DFT results

orthorhombic perovskite LaInO3 | DFT (LDA) | unit-cell edge length a: 5.895 Å | unit cell dimension b: 8.124 Å | unit cell dimension c: 5.651 Å; vs measured: a = 5.94, b = 8.216, c = 5.723 Å (295 K, diffraction, on the paper's own axes)
TlSe-type TlInTe2 | DFT-PBE | average volume per atom: 34.7 Å3/atom; vs measured: volume = 32.28 Å³/atom (diffraction)
zinc-blende AlP (F-43m) | OFR2 | average volume per atom: 20.4 Å3/atom
celestine (SrSO4) (Pnma) | DFT-r2SCAN | static dielectric constant ε_0: 15.5; vs measured: static permittivity = 7.7 (celestine, single crystal, principal axis 1)
orthorhombic CaCl2 (Pnnm, #58) | rev-vdW-DF2 | average volume per atom: 27.5 Å3/atom; vs measured: volume = 28.09 Å³/atom (diffraction)
HgCr2Se4 (Fd-3m, #227) | r2SCANh | formation enthalpy: -0.77 eV/atom
Bi2Ge3O9 (P63/m, #176) | optB88-vdW | formation enthalpy: -1.65 eV/atom
bismuthinite (Bi2S3) (Pnma, #62) | revTPSS | average volume per atom: 25.0 Å3/atom; vs measured: volume = 25.36 Å³/atom (diffraction)
Mn2Al3Si3O11(OH)3 (P21/m) | DFT-r2SCAN | average volume per atom: 9.1 Å3/atom; vs measured: volume = 9.33 Å³/atom (diffraction)
monoclinic B2S3 (P21/c) | DFT-PBEsol | unit-cell edge length a: 4.101 Å | unit cell dimension c: 18.826 Å
TaCl4 (C2/m) | DFT-HSE06 | formation enthalpy: -1.43 eV/atom; vs measured: formation enthalpy = -705 kJ/mol (monoclinic, 298 K)
PbFeO(BO3) (Pnma, #62) | r2SCAN0 | formation enthalpy: -2.07 eV/atom
Ga2SnGeS6 (Fdd2, #43) | vdW-DF2 | theoretical direct gap E_g^dir: 0.83 eV
V5Ge3 (I4/mcm) | optB88-vdW | average volume per atom: 13.8 Å3/atom; vs measured: V5Ge3 (P63/mcm): volume = 14.23 Å³/atom (diffraction)
defect chalcopyrite CdGa2S4 (I-4, #82) | DFT-r2SCAN | formation enthalpy: -0.85 eV/atom
Re2P (Pnma, #62) | BEEF-vdW | shear modulus of a randomly oriented polycrystal: 186 GPa | polycrystalline elastic modulus E: 461 GPa | Poisson's ratio (polycrystalline average): 0.240 | second-order elastic constant C11: 629 GPa | second-order elastic constant C12: 195 GPa | second-order elastic constant C13: 185 GPa
Ta2AlC MAX phase (P63/mmc) | PET-OMAD, Reuss's bound at 300 K, on a structure that the potential relaxed and DFT didn't | compression modulus: 180 GPa; vs measured: bulk modulus = 251 GPa (by compression in a diamond-anvil cell)
Os2Si3 (Pbcn, #60) | HSE06, corrected for spin-orbit coupling | theoretical band gap: 1.40 eV; vs measured: band gap = 2.3 eV (orthorhombic)
TmIn3 (Pm-3m, #221) | PET-OMat (a learned potential that was trained on PBE), at its own relaxed structure and not DFT's | formation enthalpy: -0.37 eV/atom
Li2In2SiS6 (Cc) | HSEsol | unit-cell edge length a: 12.033 Å | unit cell dimension b: 7.006 Å | unit cell dimension c: 12.017 Å | β angle: 110.17 °; vs measured: a = 12.074, b = 7.022, c = 12.08 Å (single crystal, 296 K, single-crystal diffraction, on the paper's own axes)
cerussite (PbCO3) | RPBE | unit-cell edge length a: 6.644 Å | unit cell dimension b: 5.322 Å | unit cell dimension c: 8.656 Å; vs measured: a = 5.182, b = 8.495, c = 6.144 Å (aragonite type, single crystal, 300 K, Pmcn setting, single-crystal XRD, on the paper's own axes)
Cs2SnP2Se6 (P21/c, #14) | rev-vdW-DF2 | average volume per atom: 32.8 Å3/atom; vs measured: volume = 32.97 Å³/atom (293 K, diffraction)
half-Heusler ZrCoSb | DFT-HSE06 | second-order elastic constant C33: 307 GPa | second-order elastic constant C44: 77.1 GPa | second-order elastic constant C66: 77.1 GPa
Ag2MoO4 (Fd-3m, #227) | r2SCAN+rVV10 | unit-cell edge length a: 9.241 Å; vs measured: a = 9.26 Å (spinel)
CsCl-type HfRu | DFT-r2SCAN | average volume per atom: 16.8 Å3/atom; vs measured: volume = 16.77 Å³/atom (diffraction)
B1 CsH | DFT (LDA) | unit-cell edge length a: 6.096 Å; vs measured: a = 6.38 Å (NaCl type (B1))
Bi4Ge3O12 (I-43d) | DFT-r2SCAN | optical permittivity ε_opt: 4.18; vs measured: electronic permittivity = 4.33 (at room temperature, by infrared reflectivity, on a single crystal)
1T-SnSe2 (P-3m1, #164) | rev-vdW-DF2 | average volume per atom: 26.3 Å3/atom; vs measured: volume = 25.64 Å³/atom (diffraction)
LuCoC2 (Amm2, #38) | r2SCAN+D3 | average volume per atom: 11.1 Å3/atom
inverse Heusler Fe2CoSi | DFT (LDA) | average volume per atom: 10.3 Å3/atom
zinc-blende BeSe (F-43m) | revTPSS | theoretical direct gap E_g^dir: 4.56 eV; vs measured: smallest direct gap = 5.5 eV (zincblende, direct gap at zone centre)
half-Heusler TiCoSb | r2SCAN, corrected for spin-orbit coupling | formation enthalpy: -0.66 eV/atom